Computed values

As measured, FeGe (P6/mmm) has a = 5.003 Å (hexagonal, X-ray diffraction).
Task: estimate the GGA-PBEsol result for hexagonal FeGe in P6/mmm.
Answer: lattice constant a 4.913 Å, unit cell dimension c 3.989 Å, mass per unit volume 7.673 g/cm^3, nearest-neighbor distance averaged over all atoms 2.449 Å, shortest Ge nearest-neighbour distance 2.448 Å and distance from Ge to its farthest first-shell neighbor 2.457 Å

Q: What does rVV10 give for triclinic C16H4Cl4N4 in P-1 (remark: doubtful)?
A: The m_e* is 4.06 m0.

Task: estimate the PET-OMat-S (machine-learned potential) result for tetragonal BaAgZn6 in P4/mmm.
Answer: ΔE_f -0.10 eV/atom

Q: What does GGA-PBEsol give for trigonal InAl3As2P2 in P3m1?
A: The ΔE_f is -0.40 eV/atom.

As measured, TiCo (Pm-3m) has a Debye temperature of 400 K (from elastic constants, quoted from Siethoff).
Q: What does r²SCAN give for B2 TiCo?
A: The Debye temperature derived from elastic moduli is 506.6 K.

Task: estimate the GGA-PBEsol result for rhombohedral NaLi5Se6 in R32.
Answer: near-Fermi-level density of states (DOS, window half-width ≈ 0.4 eV) 0.317 states/eV per atom

Task: estimate the HSE result for trigonal AsS2 in P-3m1.
Answer: theoretical VBM–CBM gap 0.00 eV

Task: estimate the optB88-vdW result for monoclinic Mo2WVSe5Te3 in Pm (at 3 GPa) (remark: doubtful: the average over energy may be far from the value at the Fermi level itself, and can even change the other way).
Answer: near-Fermi-level density of states (DOS, window half-width ≈ 0.4 eV) 0.391 states/eV per atom

Task: estimate the GGA-PBEsol result for monoclinic BaV3O8 in P21/m.
Answer: net magnetization 0.08 Bohr magnetons per atom

Task: estimate the DFT-LDA result for BaCF in C2/m.
Answer: theoretical minimum direct band gap 3.293 eV

Task: estimate the r2SCAN+rVV10 result for tetragonal Ba2NiAs2 in I4/mmm.
Answer: near-Fermi-level density of states (DOS, window half-width ≈ 0.2 eV) 0.345 states/eV per atom, degree of spin polarisation around E_F -64.85 % and largest local magnetic moment (spin contribution) 1.049 μB

In the lab, B (amorphous) shows a smallest direct gap of 2.08 eV (298 K, onset of direct absorption, tentative assignment, 0.37 um film, optical absorption).
Task: estimate the GGA-PBEsol result for α-B in R-3m (uniaxial strain ∥ [11-20]: -0.8%).
Answer: theoretical minimum direct band gap 1.597 eV

Q: What does GGA-PBEsol give for Eu2Zn7Al in P-4m2?
A: The cell volume per atom is 18.5 Å³ per atom.

Measurements on C12H14Cl2N2O8 (P-1) find a volume of 10.17 Å³/atom (120 K, diffraction).
Q: What does r2SCAN+D3(BJ) give for triclinic C12H14Cl2N2O8 in P-1?
A: The cell volume per atom is 9.9 Å³ per atom.

Q: What does r²SCAN give for In3Al3P2Sb3As in P1?
A: The hole effective mass (harmonic mean over directions) is 0.168 m0.

Task: estimate the HSE result for TlSe-type In0.5Ga0.5Se (P4/ncc symmetry prior to optimization) (remark: doubtful: it includes the strain energy of another functional's geometry).
Answer: energy difference ΔE with respect to the I4/mcm phase -34.01 meV per atom